## TlCaCrCl6 in P-31c
r2SCAN+U+rVV10 results
volume: 28.4 Å³ per atom

## Y<sub>8</sub>MgS<sub>4</sub> in I4/m
r2SCAN+rVV10 results
volume: 25.6 Å³ per atom

## SrNiRhSb<sub>2</sub> in P4/nmm
r2SCAN meta-GGA results
volume: 21.2 Å³ per atom

## ZrNb5 in Cmmm
r2SCAN meta-GGA results
volume: 18.7 Å³ per atom

## CuMo<sub>6</sub>Te<sub>6</sub> in C2
r2SCAN+rVV10 results
volume: 24.7 Å³ per atom

## Sc<sub>5</sub>PtAu<sub>2</sub> in Pbam
r2SCAN meta-GGA results
volume: 20.5 Å³ per atom

## LiSr<sub>2</sub>InGe<sub>2</sub> in Pnma
r2SCAN meta-GGA results
volume: 25.3 Å³ per atom
measured: volume 25.23 Å³/atom (293 K, diffraction)

## Sr3O2I2 in C2/m
r2SCAN+rVV10 results
volume: 27.9 Å³ per atom

## Cs<sub>3</sub>Nd<sub>2</sub>BiSe<sub>6</sub> in C2/m
r2SCAN+rVV10 results
volume: 34.0 Å³ per atom

## NiRh<sub>2</sub>Cu in Pmm2
r2SCAN meta-GGA results
volume: 12.6 Å³ per atom

## HfCuAl in Imm2
r2SCAN meta-GGA results
volume: 16.3 Å³ per atom

## PrRe<sub>4</sub>Si<sub>2</sub> in Cmmm
r2SCAN meta-GGA results
volume: 17.2 Å³ per atom